{"formula": "double perovskite MgLa2GeO6", "xc": "HSE06", "calculated electronic band gap [eV]": 6.12}
{"formula": "cubic Ni2Hf3Sc", "sg": "Fd-3m", "xc": "r²SCAN", "modulus of rigidity (G) [GPa]": 41.6, "E-modulus [GPa]": 111}
{"formula": "tetragonal Cd2Cs4GeSiTe8", "sg": "P-42m", "xc": "r2SCAN+rVV10", "modulus of rigidity (G) [GPa]": 10, "E-modulus [GPa]": 26}
{"formula": "tetragonal ZnCu2Pt3H2", "sg": "P4/mmm", "case": "spin-orbit: if heavy", "xc": "Eliashberg theory (on r2SCAN's linear response, with PBEsol's spin-orbit correction)", "T_c from the isotropic Eliashberg equations using r2SCAN with any SOC correction applied [K]": 2.7, "superconducting transition temperature from anisotropic Eliashberg theory in r2SCAN, including any correction for spin-orbit coupling [K]": 7.3, "total EPC strength": 0.54, "logarithmic average phonon frequency ω_log [meV]": 27.8, "r2SCAN electronic specific heat coefficient γ, including any spin-orbit correction [mJ/(mol K²)]": 6.53, "clean-limit London penetration depth (r2SCAN, with any spin-orbit correction) [nm]": 40}
{"formula": "C15 TaV2", "sg": "Fd-3m", "case": "(211) surface", "xc": "r2SCAN+rVV10", "surface energy γ [J/m²]": 3.27}
{"formula": "Ni3GaO7", "sg": "P-1", "xc": "r²SCAN", "modulus of rigidity (G) [GPa]": 59, "E-modulus [GPa]": 152}
{"formula": "hexagonal CaSiTeO6", "sg": "P6322", "case": "(11-24) surface plane", "xc": "r²SCAN", "surface energy γ [J/m²]": 1.14}
{"formula": "rhombohedral AlLuB2O6", "sg": "R-3", "case": "temperature: 300", "xc": "Boltzmann equation in PET-MAD, on a structure that the potential relaxed and DFT didn't", "coherence fraction κ_C/κ_L at 300 K (MLIP, BTE) [%]": 3.68, "MLIP-BTE ratio of four-phonon to total scattering for heat-conducting modes at T = 300 K [%]": 5.1, "κ-weighted median phonon MFP (MLIP, BTE, 300 K) [nm]": 53.0, "BTE-calculated a-axis lattice thermal conductivity κ_L at T = 300 K using a machine learning potential (MLP) [W/mK]": 11.30, "κ_L along b at 300 K (BTE, MLIP) [W/mK]": 11.30, "lattice thermal conductivity along the c axis at 300 K (BTE, MLIP) [W/mK]": 11.19}
{"formula": "orthorhombic InLa3Po6", "sg": "Cmc21", "case": "temperature: 300", "xc": "derived from AMSET without the carriers' screening of phonons (r2SCAN's bands fitted to HSE06's, with spin-orbit coupling), and from the phonons' Boltzmann equation (r2SCAN)", "peak p-type ZT at 900 K with the lattice thermal conductivity scaled from 300 K": 1.16}
{"formula": "trigonal GaGe2AsH2Cl2", "sg": "P3m1", "xc": "an independent-particle absorption spectrum (r2SCAN, shifted to HSE06's gap)", "calculated optical absorption edge minus bandgap [eV]": 0.00, "Δn at 589 nm": 0.670, "RI at 589 nm": 2.59}
{"formula": "Sc2MgTiB4N2", "sg": "R-3m", "xc": "r²SCAN", "bulk elastic modulus [GPa]": 192}
{"formula": "B8 BeSe", "case": "(11-20) surface plane", "xc": "r²SCAN", "surface energy γ [J/m²]": 0.12}
{"formula": "delafossite FeCuO2", "case": "temperature: 300", "xc": "HSE06", "remark": "without scattering by spins", "maximum directional lattice thermal conductivity κ_lat at T = 300 K (BTE with HSE06 force constants) [W/mK]": 36.00, "mean lattice contribution to the thermal conductivity at 300 K with all elements monoisotopic (Boltzmann equation, HSE06) [W/mK]": 24.26, "phonon thermal conductivity along a at 300 K from the BTE with HSE06 force constants [W/mK]": 17.89, "lattice thermal conductivity along the b axis at 300 K from the Boltzmann transport equation with HSE06 [W/mK]": 17.89, "κ_L along c at 300 K (HSE06, phonon BTE) [W/mK]": 36.00, "lab value": "thermal conductivity = 8.6 W/(m K) (301 K), thermal conductivity = 6 W/(m K) (304 K)"}
{"formula": "trigonal Mn3VTa2", "sg": "P-3m1", "case": "(0001) surface plane, no spin", "xc": "r²SCAN", "surface energy γ [J/m²]": 3.48}
{"formula": "NaAc3GeTe3", "sg": "Pm-3m", "xc": "r2SCAN+rVV10", "density [g/cm^3]": 6.65, "energy relative to competing phases [meV per atom]": 6, "cohesion energy [eV/atom]": 4.57, "D(E_F) [per eV per atom]": 0.05}
{"formula": "AuHgIn", "sg": "R-3m", "xc": "r²SCAN", "E_p,mid/E_p,max of the three principal plasma energies": 1, "solar absorptance of a flat surface [%]": 19, "visible light transmission (VLT) at 10 nm film thickness [%]": 19, "plasmonic figure of merit −ε′/ε″ at 350 nm": 2.49, "R at 350 nm [%]": 78, "reflectance difference between polarizations at 350 nm [points]": 2}
{"formula": "CuPdO2", "sg": "Pmmm", "xc": "r2SCAN+U", "largest site-resolved magnetic moment [Bohr magnetons]": 0.57, "magnetization [T]": 0.00, "absolute value of the spin polarization at E_F [%]": 0.00, "energy change from FM to the most stable non-FM ordering [meV per magnetic atom]": -23}
{"formula": "Ir4Si3", "sg": "R-3m", "xc": "r²SCAN", "magnetization M [μB/atom]": 0.00}
{"formula": "tetragonal VNbNdBaO6", "sg": "P-421m", "xc": "r²SCAN", "remark": "4f moments left out", "largest site-resolved magnetic moment [Bohr magnetons]": 1.64, "magnetization [T]": 0.00, "absolute value of the spin polarization at E_F [%]": 0.00, "energy change from FM to the most stable non-FM ordering [meV per magnetic atom]": -66}
{"formula": "triclinic Cu3K5O4", "sg": "P-1", "case": "temperature: 300", "xc": "r2SCAN+U", "r2SCAN+U Boltzmann-transport lattice thermal conductivity κ_l along the highest-κ direction at 300 K [W/mK]": 1.36, "average κ_L at 300 K without isotope scattering (r2SCAN+U, phonon BTE) [W/mK]": 1.01, "Γ_4ph/Γ_total of heat-carrying phonons at 300 K (r2SCAN+U, BTE) [%]": 15.0, "thermal-conductivity-weighted median phonon mean free path Λ_50 at 300 K (Boltzmann transport, r2SCAN with Hubbard U) [nm]": 9.9, "BTE-calculated LTC along the a axis at 300 K using r2SCAN+U [W/mK]": 1.31, "κ_lat,b (300 K, BTE, r²SCAN+U) [W/mK]": 0.97}
{"formula": "trigonal ScMg2S3", "sg": "P-3m1", "xc": "r2SCAN+rVV10", "magnetization M [μB/atom]": 0.00}
{"formula": "tetragonal PdZr2Hf", "sg": "P4mm", "xc": "r²SCAN", "ΔH_f [eV/atom]": -0.35}
{"formula": "CsNdS2", "sg": "P63/mmc", "xc": "r2SCAN+rVV10", "modulus of rigidity (G) [GPa]": 25, "E-modulus [GPa]": 63}
{"formula": "rhombohedral Y2Si7O2", "sg": "R-3m", "xc": "r²SCAN", "density [g/cm^3]": 3.31, "energy relative to competing phases [meV per atom]": 7, "cohesion energy [eV/atom]": 5.52}
{"formula": "β-YF3", "xc": "r²SCAN", "density [g/cm^3]": 5.06, "energy relative to competing phases [meV per atom]": -1051, "cohesion energy [eV/atom]": 6.18, "lab value": "density = 5.069 g/cm³, cohesive energy = 6.14 eV per atom (heats of formation)"}
{"formula": "orthorhombic BiSbSe3", "sg": "Pnma", "case": "carriers: electrons", "xc": "a model fitted to full electron-phonon transport (PBEsol, on bands fitted to HSE06's, with spin-orbit coupling)", "optimized power factor S²σ for electron doping (directional mean, model calibrated on full matrix elements) [μW/(cm K²)]": 8.6}
{"formula": "monoclinic SbOF2", "sg": "C2/c", "xc": "G0W0@r2SCAN", "G0W0/r2SCAN relative band narrowing at E_F [%]": -7, "r2SCAN+G0W0 occupied QP bandwidth [eV]": 2.70, "G0W0 quasiparticle weight at the Fermi level (r2SCAN starting point)": 0.65}
{"formula": "rhombohedral SnIrOsTa2Sb", "sg": "R3m", "xc": "r2SCAN+rVV10", "modulus of rigidity (G) [GPa]": 84.6, "E-modulus [GPa]": 223}
{"formula": "Sc2Si4O11", "sg": "P-1", "xc": "r²SCAN", "V/N [A^3/atom]": 11.5}
{"formula": "monoclinic tridymite (SiO2)", "sg": "Cc", "case": "(10-1) surface plane", "xc": "r²SCAN", "remark": "may be polar", "surface energy γ [J/m²]": 2.22, "lab value": "SiO2 (phase not stated): mean surface energy = 0.287 J/m² (surface free energy in vacuo)"}
{"formula": "hexagonal BeZr3B5", "sg": "P-6m2", "xc": "r²SCAN", "ΔH_f [eV/atom]": -0.90}
{"formula": "Au2HgAsP", "sg": "Cmc21", "xc": "r²SCAN", "optical dielectric constant calculated with r2SCAN": 21.61}